Ge (I4/mmm, no. 139) was studied in DFT-r2SCAN, where its V/N equals 24.2 Å³/atom. In experiments on Ge (Fd-3m), the volume is 22.63 Å³/atom (diffraction).

Within DFT-PBEsol, MnNa2SnTe4 (P-4, no. 81) is found to have a theoretical density of 4.380 g/cm^3, an average nearest-neighbor distance of 2.779 Å, an a of 7.412 Å, a lattice parameter c of 10.08 Å and an avg. NN distance at the Te site (4 neighbors) of 2.924 Å.

AsCl6K2Tl (R3, no. 146) (+1.6% biaxial strain parallel to (11-20)) was studied in DFT-PBEsol, where its V/N equals 31.0 Å³/atom.

full-Heusler Co2ScSn ((001) in-plane biaxial strain of +3%, no out-of-plane cell relaxation) was studied in DFT-r2SCAN, where its minimum optical phonon frequency ω_min at the Γ point (imaginary modes negative) equals 150.0 1/cm.